| Formula | Symmetry | Case | Method | Result | lab value |
|---|---|---|---|---|---|
| Mg10TlAs | Amm2 | - | PBEsol | density 3.287 g/cm³; mean distance to the nearest neighbour 3.043 Å; lattice constant a 10.28 Å; lattice constant b 3.242 Å; lattice constant c 15.83 Å; mean distance from the Tl site to its 12 nearest neighbours 3.170 Å | - |
| NiNbSi2 | Pmmm | - | PBEsol | density 6.554 g/cm³; mean distance to the nearest neighbour 2.530 Å; lattice constant a 3.472 Å; lattice constant b 3.681 Å; lattice constant c 4.119 Å; mean distance from the Ni site to its 12 nearest neighbours 2.662 Å | - |
| LaYLu2O6 | R32 | - | PBE | density 7.756 g/cm³; mean distance to the nearest neighbour 2.197 Å; lattice constant a 5.891 Å; lattice constant c 14.40 Å; mean distance from the Lu site to its 6 nearest neighbours 2.196 Å | - |
| B2 MgAu | Pm-3m | - | r2SCAN | density 10.54 g/cm³; mean distance to the nearest neighbour 2.829 Å; lattice constant a 3.267 Å; mean distance from the Au site to its 8 nearest neighbours 2.829 Å | a = 3.259 Å (CsCl type) |
| GaN2Y | P3m1 | - | PBE | density 5.134 g/cm³; mean distance to the nearest neighbour 2.057 Å; lattice constant a 3.530 Å; lattice constant c 16.78 Å; mean distance from the Y site to its 4 nearest neighbours 2.218 Å | - |
| Ta | Im-3m | - | PBE | density 16.43 g/cm³; mean distance to the nearest neighbour 2.875 Å; lattice constant a 3.319 Å; mean distance from the Ta site to its 8 nearest neighbours 2.875 Å | density 16.6 g/cm³ (bulk), a = 3.3 Å (cubic) |
| Sn2Pb3Si3 | R3m | - | PBEsol | density 7.083 g/cm³; mean distance to the nearest neighbour 2.715 Å; lattice constant a 3.664 Å; lattice constant c 57.05 Å; mean distance from the Pb site to its 4 nearest neighbours 3.282 Å | - |
| AgAuCl6CsK | P42/mmc | - | PBEsol | density 4.427 g/cm³; mean distance to the nearest neighbour 2.723 Å; lattice constant a 7.161 Å; lattice constant c 10.09 Å; mean distance from the Au site to its 6 nearest neighbours 2.509 Å | - |
| CaO6PbTiZr | F-43m | - | r2SCAN | density 6.178 g/cm³; mean distance to the nearest neighbour 2.139 Å; lattice constant a 8.034 Å; mean distance from the Pb site to its 12 nearest neighbours 2.841 Å | - |
| S5TaV | Pm | - | PBE | density 4.189 g/cm³; mean distance to the nearest neighbour 2.326 Å; lattice constant a 4.633 Å; lattice constant b 4.435 Å; lattice constant c 7.609 Å; β of the conventional cell 96.00 ° | - |
| BrFe2P | P4mm | ↑↓↑↓ spin stacking of (110) planes | PBE+D3(BJ) | density 5.267 g/cm³; mean distance to the nearest neighbour 2.264 Å | - |
| Ta2Nb4C3 | Cm | - | LDA | density 10.51 g/cm³; mean distance to the nearest neighbour 2.165 Å; lattice constant a 11.18 Å; lattice constant b 3.088 Å; lattice constant c 7.263 Å; β of the conventional cell 104.0 ° | - |
| B3P4Sc | Amm2 | - | rVV10 | density 2.381 g/cm³; mean distance to the nearest neighbour 1.975 Å; lattice constant a 3.329 Å; lattice constant b 13.00 Å; lattice constant c 12.97 Å; mean distance from the Sc site to its 3 nearest neighbours 2.314 Å | - |
| InWN2 | P63/mmc | - | PBEsol | density 11.08 g/cm³; mean distance to the nearest neighbour 2.232 Å; lattice constant a 2.953 Å; lattice constant c 12.97 Å; mean distance from the In site to its 6 nearest neighbours 2.650 Å | - |
| In3N4Y | Cmmm | - | PBE | density 7.562 g/cm³; mean distance to the nearest neighbour 2.347 Å; lattice constant a 6.697 Å; lattice constant b 9.448 Å; lattice constant c 3.397 Å; mean distance from the In site to its 6 nearest neighbours 2.371 Å | - |
| Sn2STe3 | P3m1 | - | rev-vdW-DF2 | density 6.024 g/cm³; mean distance to the nearest neighbour 2.920 Å; lattice constant a 4.029 Å; lattice constant c 12.79 Å; mean distance from the Sn site to its 6 nearest neighbours 3.058 Å | - |
| Pb3SeSi | P3m1 | - | PBE | density 7.676 g/cm³; mean distance to the nearest neighbour 2.883 Å; lattice constant a 4.316 Å; lattice constant c 9.769 Å | - |
| HfZr3O8 | P2 | - | PBEsol | density 6.573 g/cm³; mean distance to the nearest neighbour 2.038 Å; lattice constant a 4.965 Å; lattice constant b 5.681 Å; lattice constant c 5.197 Å; β of the conventional cell 90.40 ° | - |
| zincblende magnesium selenide | - | - | PBE | density 3.190 g/cm³; mean distance to the nearest neighbour 2.594 Å; lattice constant a 5.991 Å; mean distance from the Mg site to its 4 nearest neighbours 2.594 Å | MgSe (rock salt, Fm-3m): density 4.21 g/cm³ |
| AuZn2 | Fm-3m | - | PBEsol | density 10.13 g/cm³; mean distance to the nearest neighbour 2.594 Å; lattice constant a 5.990 Å; mean distance from the Zn site to its 4 nearest neighbours 2.594 Å | - |
| trizinc diarsenide | Ia-3 | -1% biaxial strain parallel to (001) | PBE | density 5.470 g/cm³; mean distance to the nearest neighbour 2.478 Å; shortest distance from As to its first shell of neighbours 2.467 Å; longest distance from As to its first shell of neighbours 2.571 Å; strain normal to the (001) plane 1.056 % | unstrained Zn3As2 (tetragonal): density 5.58 g/cm³ |
| ordered Cu3Ta0.5Nb0.5Se4 | P-42m | - | PBEsol | density 6.067 g/cm³; mean distance to the nearest neighbour 2.434 Å; lattice constant a 5.605 Å; lattice constant c 11.21 Å; mean distance from the Se site to its 4 nearest neighbours 2.436 Å | - |
| rock-salt tin antimonide | Fm-3m | +0.8% biaxial strain parallel to (001) | PBEsol | density 6.973 g/cm³; mean distance to the nearest neighbour 3.039 Å; shortest distance from Sn to its first shell of neighbours 3.039 Å; longest distance from Sn to its first shell of neighbours 3.069 Å; strain normal to the (001) plane -0.180 % | unstrained SnSb (B1, Fm-3m): density 6.94 g/cm³ |
| CaF2 | P42/mnm | - | PBE | density 2.632 g/cm³; mean distance to the nearest neighbour 2.277 Å; lattice constant a 5.240 Å; lattice constant c 3.589 Å; shortest distance from Ca to another atom 2.277 Å | CaF2 (CaF2 type, Fm-3m): density 3.18 g/cm³ |
| M'-type lutetium orthotantalate | - | - | r2SCAN | density 9.719 g/cm³; mean distance to the nearest neighbour 1.972 Å; lattice constant a 5.068 Å; lattice constant b 5.423 Å; lattice constant c 5.251 Å; β of the conventional cell 96.13 ° | a = 5.237, b = 5.424, c = 5.058 Å (M'-type fergusonite, P2/a, ceramic, P2/a setting, powder XRD, on the paper's own axes); LuTaO4 (phase not stated): density 9.75 g/cm³ |
| ordered Rb0.5K0.5CdF3 | Fm-3m | - | PBE | density 4.270 g/cm³; mean distance to the nearest neighbour 2.427 Å; lattice constant a 8.966 Å; mean distance from the Cd site to its 6 nearest neighbours 2.242 Å | - |
| HfS4Sn | P-3m1 | - | PBE+D3(BJ) | density 5.322 g/cm³; mean distance to the nearest neighbour 2.561 Å; lattice constant a 3.636 Å; lattice constant c 11.60 Å; mean distance from the Hf site to its 6 nearest neighbours 2.548 Å | - |
| magnesium monoxide | P42/mnm | - | PBE | density 2.634 g/cm³; mean distance to the nearest neighbour 1.969 Å; lattice constant a 5.558 Å; lattice constant c 3.290 Å; mean distance from the Mg site to its 4 nearest neighbours 1.992 Å | MgO (magnesia, Fm-3m): density 3.58 g/cm³ |
| Ge4Si3Zr | Pm | - | PBE | density 4.895 g/cm³; mean distance to the nearest neighbour 2.456 Å; lattice constant a 6.398 Å; lattice constant b 3.863 Å; lattice constant c 6.434 Å; β of the conventional cell 96.29 ° | - |
| TiVO4 | I-4m2 | started as Imm2 | PBEsol | density 4.128 g/cm³; mean distance to the nearest neighbour 1.908 Å; lattice constant a 3.740 Å; lattice constant c 9.361 Å; shortest distance from V to another atom 1.900 Å | - |
| NbO6RuSr2 | C2/m | - | PBEsol | density 6.258 g/cm³; mean distance to the nearest neighbour 2.097 Å; lattice constant a 9.675 Å; lattice constant b 5.576 Å; lattice constant c 5.618 Å; β of the conventional cell 125.5 ° | - |
| LiFeAs | P4/nmm | - | PBE | density 5.213 g/cm³; mean distance to the nearest neighbour 2.465 Å; lattice constant a 3.781 Å; lattice constant c 6.137 Å; mean distance from the Li site to its 9 nearest neighbours 2.761 Å | a = 3.775, c = 6.353 Å (tetragonal, powder, diffraction) |